{"formula": "trigonal Cs2NaVI6", "sg": "P-3m1, #164", "case": "+3% shear deformation between [1-100] and [0001]", "xc": "MACE-MPA-0 (machine-learned potential)", "E_strain [meV atom⁻¹]": 0.378, "shearing stress (τ) [GPa]": 0.087}
{"formula": "IrNi5", "sg": "P-62m", "xc": "PBEsol", "V/N [Å3/atom]": 11.1}
{"formula": "InAlSbAs", "sg": "Pmm2", "xc": "r2SCAN", "remark": "without LO-TO splitting", "top zone-centre optical mode [cm^-1]": 329}
{"formula": "monoclinic Sn4SeS3", "sg": "Pm, #6", "case": "(010)-plane biaxial strain: -2.4%", "xc": "HSE06", "calculated VBM–CBM gap [eV]": 0.80, "lab value": "SnS0.75Se0.25 (alloy, orthorhombic, Pnma): smallest direct gap 1.2 eV (film, UV-Vis transmission)"}
{"formula": "monoclinic AlIn3Br12", "sg": "C2, #5", "case": "(100)-plane biaxial strain: +1.6%", "xc": "sX-LDA", "calculated VBM–CBM gap [eV]": 3.40}
{"formula": "rhombohedral CsICl6", "sg": "R-3, #148", "case": "(0001)-plane biaxial strain: -3%", "xc": "PBEsol", "V/N [Å3/atom]": 28.6}
{"formula": "trigonal TiTa3Si2C6", "sg": "P3m1, #156", "xc": "LDA", "remark": "doubtful: it includes the strain energy of another functional's geometry", "formation energy from the elements [eV atom⁻¹]": 0.02}
{"formula": "Ag4Cd2SiGeS8", "sg": "Pm", "case": "-1% biaxial strain in the (001) plane", "xc": "HSE06", "longest center-to-vertex distance in the Si coordination polyhedron [Å]": 2.139, "perpendicular strain ε⊥ along the (001) normal [%]": 1.130}
{"formula": "tetragonal Pt2Al", "sg": "I4/mmm, #139", "xc": "OFR2", "V/N [Å3/atom]": 14.4}
{"formula": "orthorhombic SrCdH4F8", "sg": "F222, #22", "xc": "PBEsol", "remark": "doubtful", "directionally averaged hole effective mass (harmonic mean) [m₀]": 8.241}
{"formula": "tetragonal PtCu3", "sg": "P4/nmm, #129", "xc": "WC", "calculated VBM–CBM gap [eV]": 0.00, "lab value": "PtCu3 (disordered fcc (A1), Fm-3m): band gap 0 eV (metallic, no gap)"}
{"formula": "tetragonal Ca3Ag2In", "sg": "P4/mmm, #123", "xc": "HSE06", "bulk modulus K [GPa]": 35}
{"formula": "monoclinic NbSn2S6", "sg": "C2/m, #12", "xc": "TM", "remark": "doubtful: it includes the strain energy of another functional's geometry", "formation energy from the elements [eV atom⁻¹]": -0.69}
{"formula": "Co2PtAl4", "sg": "Imm2", "xc": "r2SCAN", "formation energy from the elements [eV atom⁻¹]": -0.36}
{"formula": "tetragonal AgAuZnSiS4", "sg": "I-4, #82", "case": "(001)-plane biaxial strain: -1%", "xc": "PBEsol", "E_strain [meV atom⁻¹]": 0.900, "average in-plane normal stress (+ tensile, − compressive) [GPa]": -0.672}
{"formula": "CaS2C2O6F6", "sg": "R-3", "case": "+1.2% biaxial strain in the (0001) plane", "xc": "rev-vdW-DF2", "remark": "doubtful", "directionally averaged hole effective mass (harmonic mean) [m₀]": 5.613}